{"compound": "Mg₃CdO₄", "space_group": "Cmmm", "method": "PET-OMat-S (machine-learned potential)", "average volume per atom [Å³ per atom]": 10.8}
{"compound": "Ti2AuB2", "space_group": "Cmmm", "method": "r2SCAN", "average volume per atom [Å³ per atom]": 11.8}
{"compound": "ZrWNb₂N₄", "space_group": "P3m1", "method": "HSE06", "average volume per atom [Å³ per atom]": 10.6}
{"compound": "MgO", "method": "LDA", "average volume per atom [Å³ per atom]": 9.0, "experimental value": "volume = 9.34 Å³/atom (diffraction)"}
{"compound": "Al₃AsSb₂", "space_group": "I-4m2", "system": "-2.4% isotropic strain within the (001) plane", "method": "PBEsol", "average volume per atom [Å³ per atom]": 26.3}
{"compound": "VHf₂NbC₄", "space_group": "Pmmm", "method": "r2SCAN", "average volume per atom [Å³ per atom]": 11.3}
{"compound": "Ni₂SnSb", "space_group": "P-6m2", "method": "TM", "average volume per atom [Å³ per atom]": 16.6}
{"compound": "ScAu₄", "space_group": "I4/m", "system": "ε_[110] = +0.8%, uniaxial", "method": "PET-OMat-S (machine-learned potential)", "average volume per atom [Å³ per atom]": 18.1}